With HSE06 hybrid DFT, we obtain for KSrBP2O8 (#9) a theoretical min. direct gap of 7.30 eV and a theoretical E_g (with SOC) of 7.25 eV.
In the lab, GeI2 (P-3m1) shows a band gap of 2.59 eV (optical measurement). With HSE06 hybrid DFT, we obtain for germanium(II) iodide (#186) a theoretical min. direct gap of 2.62 eV, a theoretical E_g (with SOC) of 2.43 eV and a theoretical direct band gap with SOC of 2.43 eV.
Calculations on Na5YW4O16 (I41/a) with HSE06 hybrid DFT yield a theoretical min. direct gap of 6.19 eV, a theoretical E_g (with SOC) of 6.15 eV and a theoretical direct band gap with SOC of 6.15 eV.
With r2SCAN+rVV10, we obtain for C12H13NO5 (#4) a theoretical min. direct gap of 2.86 eV.
With HSE06 hybrid DFT, we obtain for LiPbClF2 (#63) a theoretical min. direct gap of 5.74 eV, a theoretical E_g (with SOC) of 4.83 eV and a theoretical direct band gap with SOC of 5.17 eV.
Calculations on C2H8Cl2CuN4 (#15) with HSE06 hybrid DFT yield a theoretical min. direct gap of 3.08 eV.
With HSE06 hybrid DFT, we obtain for Tl3UCl7 (P1) a theoretical min. direct gap of 3.00 eV.
Calculations on CmOI (#129) with HSE06 hybrid DFT yield a theoretical min. direct gap of 4.48 eV and a theoretical E_g (with SOC) of 4.14 eV.